YSb3Se6 in P2_1/m, no. 11
functional: Boltzmann equation in r2SCAN+rVV10
proportion of κ_L due to wave-like phonon tunnelling at 300 K (Boltzmann equation, r2SCAN): 16.38 %
mean phonon Γ/ω (r2SCAN+vdW, 300 K): 3.3 %
lattice thermal conductivity (κ_xx + κ_yy + κ_zz)/3 at 300 K (r2SCAN, BTE): 1.23 W/m·K

Sc6Ni2N in P2_1/c, no. 14, (1 0 -4)-oriented surface, nonmagnetic calculation
functional: DFT (r2SCAN)
WF: 3.44 eV

PbGeS2 in Pmc2_1, no. 26, (1 1 0)-oriented surface
functional: r2SCAN+rVV10
VBM depth below vacuum: 4.88 eV

TcIn in I4/mmm
functional: isotropic Eliashberg theory in r2SCAN
T_c (isotropic Migdal–Eliashberg): 0.0 K

Li2CaGeO4 in I-42m, (100) surface
functional: DFT (r2SCAN)
surface energy σ: 1.15 J/m2

V4SiC2 in Cmcm, no. 63
functional: linear response in r2SCAN
λ: 0.37

O3-type sodium chromite
functional: Boltzmann equation in r2SCAN+U
remark: without scattering by spins
κ_lat anisotropy ratio (max/min) at 300 K from BTE calculations using r2SCAN with a Hubbard U correction: 2.86
smallest principal value of the r2SCAN+U lattice thermal conductivity tensor at 300 K: 11 W/m·K
average lattice thermal conductivity at 300 K from the Boltzmann transport equation with r2SCAN+U: 24.66 W/m·K

half-Heusler TiPtGe
functional: fully quasi-harmonic phonons in HSE06 (with r2SCAN's k-mesh correction)
directionally averaged coefficient of linear thermal expansion at 300 K from HSE06 within the full quasiharmonic approximation: 6.9 10⁻⁶/K

NbMoB3 in Cmcm, no. 63
functional: DFT (r2SCAN)
total magnetic moment per atom: 0.00 Bohr magnetons per atom

La6MoO12 in R-3, no. 148
functional: Boltzmann equation in r2SCAN
proportion of κ_L due to wave-like phonon tunnelling at 300 K (Boltzmann equation, r2SCAN): 14.02 %
ratio of largest to smallest principal lattice thermal conductivity at 300 K from the phonon Boltzmann equation at the r²SCAN level: 1.31
minimum over directions of the r2SCAN lattice thermal conductivity (LTC) at 300 K: 2.81 W/m·K
mean ratio of phonon line width to phonon frequency at 300 K (DFT-BTE, r2SCAN): 3.29 %
lattice thermal conductivity (κ_xx + κ_yy + κ_zz)/3 at 300 K (r2SCAN, BTE): 3.11 W/m·K

MgV2O5 in Cmcm, no. 63
functional: r2SCAN+U with independent particles and r2SCAN+U's gap, at long wavelengths
Δn(ω→0) in the IPA: 0.236
long-wavelength refractive index (IPA): 2.04

Bi2O2(BO3) in Cmc2_1, no. 36, (1 1 0)-oriented surface
functional: r2SCAN+rVV10
surface energy σ: 0.54 J/m2

Sc6O5 in C2/m, no. 12
functional: isotropic Eliashberg theory in r2SCAN
isotropic Eliashberg T_c (r2SCAN): 9.1 K

CaLu2Te4 in P2/m, no. 10
functional: r2SCAN+rVV10
compression modulus: 38 GPa

Tm3PbC in Pm-3m, no. 221, (3 1 0)-oriented surface
functional: DFT (r2SCAN)
WF: 3.19 eV

ZrRuSi in P-62m, no. 189
functional: G0W0 from r2SCAN
G0W0 quasiparticle lifetime of electrons 2 eV above the Fermi level: 7.6 fs
G0W0 electron inelastic mean free path at 2 eV: 1.8 nm
G0W0 electron inelastic mean free path at 5 eV: 0.7 nm
G0W0 hole lifetime at 2 eV: 8.1 fs
hot-hole inelastic mean free path λ_h at 2 eV from one-shot GW: 1.6 nm

manganese orthotellurate in R-3, no. 148
functional: DFT (r2SCAN)
ρ: 5.36 g cm⁻³
formation energy ΔE_cp relative to the most competing phases: 125 meV/atom
cohesive energy E_c: 4.58 eV atom⁻¹
observed: density 5.19 g/cm³ (Mg3TeO6 type, pycnometry)

CaGa2P2 in P6_3/mmc, no. 194
functional: the Wannier-Mott model (on r2SCAN's masses and permittivity)
exciton binding energy in the hydrogenic Wannier model: 0.0101 eV
Wannier exciton Bohr radius a_X: 68.1 Å

RaSrDy4O8 in Pmc2_1, no. 26
functional: PBE0
formation energy: -3.40 eV atom⁻¹

zinc tantalate in Pbcn, no. 60
functional: Boltzmann equation in the hybrid HSE06
fractional contribution of the wave-like channel to κ_ph at T = 300 K (BTE, HSE06 force constants): 20.05 %
lattice thermal conductivity anisotropy ratio κ_max/κ_min at 300 K (BTE, HSE06): 1.65
κ_L along the lowest-κ_L direction (HSE06, 300 K): 2.36 W/m·K
mean ratio of phonon linewidth to phonon frequency at 300 K from the Boltzmann equation with HSE06 force constants: 2.94 %
average lattice thermal conductivity at 300 K from the Boltzmann transport equation (HSE06): 3.12 W/m·K

Y4In4O11 in P1
functional: DFT (r2SCAN)
calculated minimum direct band gap: 2.03 eV

antiperovskite Lu3AlC in Pm-3m, no. 221
functional: DFT (r2SCAN)
total magnetic moment per atom: 0.00 Bohr magnetons per atom

VO2 in C2
functional: r2SCAN+U
formation energy: -2.46 eV atom⁻¹
observed: VO2 (distorted TiO2 type, P21/c): formation enthalpy -718 kJ/mol

orthorhombic barium disilicide
functional: r2SCAN with the gap of HSE06, with independent particles
highest principal refractive index n_max (λ → ∞): 3.40
single-oscillator energy E_0: 3.0 eV

Sc2MgGa2 in P4/mbm
functional: DFT (r2SCAN)
hyperbolic bandwidth: 0.00 eV
CIELAB chroma C*_ab: 6
lightness L*: 78
a* value: 1
color coordinate b*: 6
lowest principal plasma energy: 3.01 eV

Hf3AlO in Cmcm, no. 63, (0 1 0)-oriented surface
functional: DFT-PBEsol
WF: 3.62 eV

ScCo3C in Pm-3m, no. 221, (1 1 0)-oriented surface
functional: DFT (r2SCAN)
WF: 4.13 eV

Lu2CdS4 thiospinel
functional: hybrid DFT (HSE06)
calculated minimum direct band gap: 2.15 eV
ρ: 5.74 g cm⁻³
formation energy ΔE_cp relative to the most competing phases: -22 meV/atom
observed: band gap 2.5 eV (powder, 300 K, optical), density 5.85 g/cm³ (spinel)

Ca5VO6 in C2/m
functional: hybrid DFT (HSE06)
remark: without scattering by spins
aa component of the lattice thermal conductivity tensor at 300 K (phonon Boltzmann equation, DFT-HSE06): 16.17 W/m·K
BTE-calculated LTC along the b axis at 300 K using HSE06: 15.58 W/m·K
component of the lattice thermal conductivity tensor along c at 300 K (DFT-HSE06, BTE): 16.63 W/m·K
HSE06-BTE average κ_lat at 300 K with no isotope scattering: 16.08 W/m·K
κ_L along the highest-κ_L direction (BTE, HSE06, 300 K): 17.19 W/m·K

chalcopyrite BeSnAs2
functional: r2SCAN with spin-orbit coupling
valley splitting Δ_v of the valence band edge at the r²SCAN level: 0.000 meV

thallium pentaphosphide in Pmc2_1, no. 26
functional: Boltzmann equation in the hybrid HSE06
fractional contribution of the wave-like channel to κ_ph at T = 300 K (BTE, HSE06 force constants): 20.00 %
mean ratio of phonon linewidth to phonon frequency at 300 K from the Boltzmann equation with HSE06 force constants: 7.10 %
HSE06 lattice thermal conductivity κ_lat at 300 K, averaged over x, y and z: 0.70 W/m·K

KNN in Pm, no. 6
functional: G0W0 from r2SCAN
calculated E_g,dir − E_g (G0W0, no excitonic effects): 0.40 eV